According to r2SCAN, stishovite (silica) has a single-crystal elastic constant C33 of 768.1 GPa, a single-crystal elastic constant C44 of 258.9 GPa, a Voigt-Reuss-Hill Poisson ratio ν_VRH of 0.206, a polycrystalline longitudinal sound velocity of 12.02 km/s, a S-wave velocity of the polycrystalline material of 7.313 km/s and a θD^el of 1213 K. In the lab, it shows a C33 of 776 GPa (stishovite (rutile structure), 298 K), a C44 of 258 GPa (stishovite, Brillouin scattering), a Poisson's ratio of 0.204 (ultrasonic sound velocities), a longitudinal speed of sound of 11.92 km/s (stishovite, 300 K), a transverse speed of sound of 7.36 km/s (stishovite, 298 K, isotropic average from elastic moduli) and a Debye temperature of 1217 K (stishovite, from elastic constants, from room-temperature mean sound velocity).

At the HSE06 level, La2AsO2 [I4/mmm] shows a single-crystal elastic constant C33 of 113.9 GPa, a single-crystal elastic constant C44 of 14.43 GPa, a Voigt-Reuss-Hill Poisson ratio ν_VRH of 0.331, a polycrystalline longitudinal sound velocity of 4.149 km/s, a S-wave velocity of the polycrystalline material of 2.084 km/s and a θD^el of 250.3 K.

At the PBE0 level, MgBeZn2O4 [I-42m] shows a single-crystal elastic constant C33 of 190.9 GPa, a single-crystal elastic constant C44 of 99.61 GPa, a Voigt-Reuss-Hill Poisson ratio ν_VRH of 0.321, a polycrystalline longitudinal sound velocity of 7.285 km/s, a S-wave velocity of the polycrystalline material of 3.744 km/s and a θD^el of 572.4 K.

According to PBEsol, AgCuCdSiSe4 [I-4] has a single-crystal elastic constant C33 of 75.87 GPa, a single-crystal elastic constant C44 of 27.08 GPa, a Voigt-Reuss-Hill Poisson ratio ν_VRH of 0.359, a polycrystalline longitudinal sound velocity of 4.031 km/s, a S-wave velocity of the polycrystalline material of 1.892 km/s and a θD^el of 221.8 K.

According to r2SCAN, PdB [P-3m1] has a single-crystal elastic constant C33 of 371.3 GPa, a single-crystal elastic constant C44 of 60.15 GPa, a Voigt-Reuss-Hill Poisson ratio ν_VRH of 0.330, a polycrystalline longitudinal sound velocity of 5.671 km/s, a S-wave velocity of the polycrystalline material of 2.855 km/s and a θD^el of 427.6 K.

At the PBEsol level, CsO3Br [R3m] shows a single-crystal elastic constant C33 of 25.26 GPa, a single-crystal elastic constant C44 of 10.23 GPa, a Voigt-Reuss-Hill Poisson ratio ν_VRH of 0.255, a polycrystalline longitudinal sound velocity of 2.704 km/s, a S-wave velocity of the polycrystalline material of 1.552 km/s and a θD^el of 190.3 K.

According to PBEsol, TiTa4 [R-3m] has a single-crystal elastic constant C33 of 271.3 GPa, a single-crystal elastic constant C44 of 48.70 GPa, a free-carrier plasma energy averaged over all directions of 6.296 eV, a bare in-plane plasma frequency ωp,ab of 6.283 eV, a c-axis unscreened plasma energy of 6.322 eV and a directionally averaged resistivity–mean free path product of 5.682 10⁻¹⁶ Ω m².

According to PBEsol, LaRhGa5 [P4/mmm] has a single-crystal elastic constant C33 of 162.1 GPa, a single-crystal elastic constant C44 of 53.50 GPa, a Voigt-Reuss-Hill Poisson ratio ν_VRH of 0.256, a polycrystalline longitudinal sound velocity of 4.643 km/s, a S-wave velocity of the polycrystalline material of 2.658 km/s and a θD^el of 329.8 K.

According to PBEsol, BaSrCa2O2S2 [P3m1] has a single-crystal elastic constant C33 of 78.42 GPa, a single-crystal elastic constant C44 of 24.63 GPa, a Voigt-Reuss-Hill Poisson ratio ν_VRH of 0.330, a polycrystalline longitudinal sound velocity of 4.878 km/s, a S-wave velocity of the polycrystalline material of 2.457 km/s and a θD^el of 284.9 K.

At the PBEsol level, TiTa2Nb3N6 [P3m1] shows a single-crystal elastic constant C33 of 814.3 GPa, a single-crystal elastic constant C44 of 204.3 GPa, a Voigt-Reuss-Hill Poisson ratio ν_VRH of 0.230, a polycrystalline longitudinal sound velocity of 7.829 km/s, a S-wave velocity of the polycrystalline material of 4.634 km/s and a θD^el of 698.6 K.

According to HSE06, BaZn2GeAl [I4mm] has a single-crystal elastic constant C33 of 96.38 GPa, a single-crystal elastic constant C44 of 53.69 GPa, a Voigt-Reuss-Hill Poisson ratio ν_VRH of 0.191, a polycrystalline longitudinal sound velocity of 4.431 km/s, a S-wave velocity of the polycrystalline material of 2.738 km/s and a θD^el of 319.5 K.

At the HSE06 level, Sc3Ni2Hg [P4/mmm] shows a single-crystal elastic constant C33 of 151.7 GPa, a single-crystal elastic constant C44 of 49.97 GPa, a Voigt-Reuss-Hill Poisson ratio ν_VRH of 0.303, a polycrystalline longitudinal sound velocity of 4.737 km/s, a S-wave velocity of the polycrystalline material of 2.517 km/s and a θD^el of 321.7 K.

At the HSE06 level, CaPbSeO6 [P312] shows a single-crystal elastic constant C33 of 113.2 GPa, a single-crystal elastic constant C44 of 37.57 GPa, a Voigt-Reuss-Hill Poisson ratio ν_VRH of 0.298, a polycrystalline longitudinal sound velocity of 5.304 km/s, a S-wave velocity of the polycrystalline material of 2.844 km/s and a θD^el of 400.7 K.

At the PBEsol level, In4P3As [R-3m] shows a single-crystal elastic constant C33 of 114.1 GPa, a single-crystal elastic constant C44 of 48.81 GPa, a Voigt-Reuss-Hill Poisson ratio ν_VRH of 0.306, a polycrystalline longitudinal sound velocity of 4.549 km/s, a S-wave velocity of the polycrystalline material of 2.405 km/s and a θD^el of 290.7 K.

According to PBEsol, HfSc3Ga4Sb4 [I4mm] has a single-crystal elastic constant C33 of 126.1 GPa, a single-crystal elastic constant C44 of 14.13 GPa, a Voigt-Reuss-Hill Poisson ratio ν_VRH of 0.328, a polycrystalline longitudinal sound velocity of 4.000 km/s, a S-wave velocity of the polycrystalline material of 2.026 km/s and a θD^el of 244.4 K.

At the HISS level, La3Ni2Au [P4/mmm] shows a single-crystal elastic constant C33 of 113.1 GPa, a single-crystal elastic constant C44 of 8.00 GPa, a Voigt-Reuss-Hill Poisson ratio ν_VRH of 0.389, a polycrystalline longitudinal sound velocity of 3.244 km/s, a S-wave velocity of the polycrystalline material of 1.385 km/s and a θD^el of 161.9 K.

According to PBEsol, Hf4RuAlC2 [P-6m2] has a single-crystal elastic constant C33 of 305.0 GPa, a single-crystal elastic constant C44 of 91.33 GPa, a Voigt-Reuss-Hill Poisson ratio ν_VRH of 0.244, a polycrystalline longitudinal sound velocity of 5.095 km/s, a S-wave velocity of the polycrystalline material of 2.965 km/s and a θD^el of 392.7 K.

At the LDA level, CsK2InCl6 [R3] shows a single-crystal elastic constant C33 of 20.12 GPa, a single-crystal elastic constant C44 of 6.25 GPa, a Voigt-Reuss-Hill Poisson ratio ν_VRH of 0.378, a polycrystalline longitudinal sound velocity of 3.013 km/s, a S-wave velocity of the polycrystalline material of 1.335 km/s and a θD^el of 142.9 K.

According to PBEsol, Sc4BiSb3Te4 [I4mm] has a single-crystal elastic constant C33 of 109.3 GPa, a single-crystal elastic constant C44 of 17.12 GPa, a Voigt-Reuss-Hill Poisson ratio ν_VRH of 0.262, a polycrystalline longitudinal sound velocity of 3.734 km/s, a S-wave velocity of the polycrystalline material of 2.120 km/s and a θD^el of 236.4 K.

According to PBEsol, VMo4 [R-3m] has a single-crystal elastic constant C33 of 395.4 GPa, a single-crystal elastic constant C44 of 138.5 GPa, a Voigt-Reuss-Hill Poisson ratio ν_VRH of 0.308, a polycrystalline longitudinal sound velocity of 6.589 km/s, a S-wave velocity of the polycrystalline material of 3.473 km/s and a θD^el of 470.6 K.

At the PBEsol level, In3NPSb [P3m1] shows a single-crystal elastic constant C33 of 118.4 GPa, a single-crystal elastic constant C44 of 17.86 GPa, a free-carrier plasma energy averaged over all directions of 2.311 eV, a bare in-plane plasma frequency ωp,ab of 2.678 eV, a directionally averaged resistivity–mean free path product of 56.27 10⁻¹⁶ Ω m² and a ρ0λ within the basal plane of 43.99 10⁻¹⁶ Ω m².

According to PBEsol, Ba2SrTi3O9 [P3m1] has a single-crystal elastic constant C33 of 257.1 GPa, a single-crystal elastic constant C44 of 42.70 GPa, a Voigt-Reuss-Hill Poisson ratio ν_VRH of 0.303, a polycrystalline longitudinal sound velocity of 6.065 km/s, a S-wave velocity of the polycrystalline material of 3.226 km/s and a θD^el of 463.8 K.

At the PBEsol level, TaRhCo [P63/mmc] shows a single-crystal elastic constant C33 of 474.5 GPa, a single-crystal elastic constant C44 of 67.78 GPa, a Voigt-Reuss-Hill Poisson ratio ν_VRH of 0.338, a polycrystalline longitudinal sound velocity of 5.363 km/s, a S-wave velocity of the polycrystalline material of 2.654 km/s and a θD^el of 372.6 K.

According to HSE06, HfNbCu [P4/nmm] has a single-crystal elastic constant C33 of 231.4 GPa, a single-crystal elastic constant C44 of 50.17 GPa, a Voigt-Reuss-Hill Poisson ratio ν_VRH of 0.324, a polycrystalline longitudinal sound velocity of 4.450 km/s, a S-wave velocity of the polycrystalline material of 2.273 km/s and a θD^el of 293.1 K.